Calculated properties

Within MS-PBEl, Ca8SnGeP2 (space group I4/mmm) (at 3 GPa) is found to have a density of states within about 0.4 eV of the Fermi energy of 0.352 states/eV per atom.
Within rVV10, MoReS3Te (space group P3m1) is found to have a bulk modulus K of 53 GPa.
Within r2SCANh+SOC, Cd4Hg2Se4TeS (space group Cm) is found to have a mean atomic volume of 29.1 Å3/atom.
Within vdW-DF-cx, LaAu2ZnGa intermetallic (space group I-4m2) (remark: doubtful: it relaxed to a cell whose proportions differ from the given one's by over 8%) is found to have a calculated VBM–CBM gap of 0.00 eV.
Within r2SCAN meta-GGA, BaPdCuAl intermetallic (space group R3m) is found to have a calculated VBM–CBM gap of 0.00 eV.
Within DFT (PBEsol), ZnSiO3 (space group R32) is found to have a mean atomic volume of 8.9 Å3/atom. In experiments on ZnSiO3 (C2/c), the volume is 11.05 Å³/atom (diffraction).
Ti4Bi2Sb5As (space group Amm2) was studied in BEEF-vdW, where its E_f equals -0.28 eV atom⁻¹.
Within HSE06 hybrid DFT, Cs2Na3LiSbAs (space group Pm) is found to have a calculated lowest direct bandgap of 0.927 eV.
Within WC, Cs2Al2As2S (space group C2/m) (at 8 GPa) is found to have a calculated VBM–CBM gap of 1.33 eV.
W2RuAl (space group I4/mmm) was studied in PBEsol+DMFT, where its largest paramagnetic-state d-shell local moment at long times equals 0.135 μB, its maximum instantaneous local moment of a d shell equals 1.489 μB and its quasiparticle mass enhancement 1/Z equals 1.094.
Y2CuAgSn intermetallic (space group Amm2) (at 4 GPa) was studied in r2SCAN meta-GGA, where its longest Ag–neighbour distance in the first coordination sphere equals 2.998 Å and its relative volume change equals -4.754 %.
NaLa2RuO6 (sodium lanthanum ruthenium oxide) (space group C2/m) was studied in DFT (PBEsol) (remark: not the ground state), where its mean atomic volume equals 13.0 Å3/atom. In experiments on NaLa2RuO6 (P21/c), the volume is 13.24 Å³/atom (diffraction).
YNiCu intermetallic (space group P-6m2) was studied in MACE-MPA-0 (machine-learned potential), where its E_f equals -0.32 eV atom⁻¹.
Within r2SCAN meta-GGA, Cu2AlBSe4 (space group I-4) (+3% uniaxial strain along [001]) (remark: without LO-TO splitting) is found to have a highest-frequency Γ mode without LO–TO splitting of 531 cm⁻¹.
Within PET-OMat-S (machine-learned potential), Sc8Si3C3 (space group C2) is found to have an E_f of -0.51 eV atom⁻¹.
Rh3PtAl4 (space group Pmmm) was studied in r2SCAN meta-GGA (remark: without LO-TO splitting), where its highest-frequency Γ mode without LO–TO splitting equals 337 cm⁻¹.
MgIn2SeS2Te (space group P1) was studied in mBJ, where its me* equals 0.30 m_0.
Within r2SCAN meta-GGA, K2AgSbO4 (space group I-4) (+2% biaxial strain in the (001) plane, other dimensions held) (remark: without LO-TO splitting) is found to have a highest-frequency Γ mode without LO–TO splitting of 689 cm⁻¹.
KF3 (space group R-3m) was studied in WC (remark: doubtful), where its hole effective mass mh* harmonically averaged over directions equals 5.991 m_0.
VClBr3 (space group Pmn2_1) (at 3 GPa) was studied in r2SCAN+D3(BJ), where its mean atomic volume equals 26.8 Å3/atom.
Within r2SCAN meta-GGA, KRuF6 (potassium ruthenium fluoride) (space group P312) (remark: doubtful) is found to have a me* of 8.09 m_0.
Ag3Cd intermetallic (space group Pm-3m) was studied in HSE06 hybrid DFT (remark: doubtful: the k-mesh, or the interpolation on it, may be too coarse), where its density of states within about 0.2 eV of the Fermi energy equals 0.279 states/eV per atom and its ⟨vF⟩ equals 12.60 10⁵ m/s.
Within DFT-LDA, VTa3CN3 (space group P3m1) is found to have a density of states within about 0.2 eV of the Fermi energy of 0.414 states/eV per atom.
Within DFT-LDA, Zr3SSeTe4 (space group P3m1) (-1% biaxial strain in the (0001) plane) is found to have a density of states within about 0.2 eV of the Fermi energy of 0.328 states/eV per atom, a strain energy per atom of 1.976 meV per atom and an average in-plane stress (tensile positive) of -1.116 GPa.